Simulation summary

Zn₄SeS₃ (space group P-43m); r²SCAN; ΔE_f -0.9 eV per atom
Rb₃TaO₄ (space group Cm); r²SCAN; ΔE_f -2.4 eV per atom
BaCo₂GeAs (space group I4mm); r²SCAN; ΔE_f -0.5 eV per atom
SmVO₄ (space group Ia-3d); r²SCAN; ΔE_f -3.1 eV per atom
NbNBr₂ (space group P2₁/m); r2SCAN+D4; ΔE_f -1.1 eV per atom
Th2ScB6C3 (space group P6/mmm); r²SCAN; ΔE_f -0.7 eV per atom
Mg₃SbN (space group P6₃/mmc); r2SCAN+rVV10; ΔE_f -0.6 eV per atom
huttonite (ThSiO₄); r²SCAN; ΔE_f -3.6 eV per atom [experimental value: formation enthalpy -2111 kJ/mol (by oxide melt solution calorimetry)]
Rb₃AsSe₄ (space group R3c); r²SCAN; ΔE_f -1.0 eV per atom
Cu₂Te₂I (space group Immm); r2SCAN+rVV10; ΔE_f -0.1 eV per atom
Sb₅Te₄ (space group C2/m); GGA-PBEsol; ΔE_f -0.1 eV per atom
Ta₅Mo₂ (space group I4/mmm); r²SCAN; ΔE_f -0.1 eV per atom
Nb₂ZnC (space group P6₃/mmc); r²SCAN; ΔE_f -0.4 eV per atom
AlB₂P₃O₁₂ (space group P1); r²SCAN; ΔE_f -2.6 eV per atom
Ti4RhAg (space group P4/mmm); r²SCAN; ΔE_f -0.3 eV per atom
Li₄CuCl₅ (space group P6₃mc); r2SCAN+rVV10; ΔE_f -1.8 eV per atom
YAcNb2O8 (space group I-4); r2SCAN+rVV10; ΔE_f -3.5 eV per atom
Y₄PtTe₃ (space group Pm-3m); r²SCAN; ΔE_f -1.4 eV per atom
Cs₆LiPb₈ (space group R-3); r2SCAN+rVV10; ΔE_f -0.3 eV per atom
Ba(N₃)I (space group I4/mmm); r²SCAN; ΔE_f -0.8 eV per atom
NaBi₂H₂I (space group P-3m1); LDA; ΔE_f -0.1 eV per atom
KNi₂Se₂ (space group I4/mmm); r2SCAN+rVV10; ΔE_f -0.6 eV per atom
RbCuSe (space group P4/nmm); r²SCAN; ΔE_f -0.7 eV per atom
Sc2Zr4O2Se9 (space group C2/m); r2SCAN+rVV10; ΔE_f -2.0 eV per atom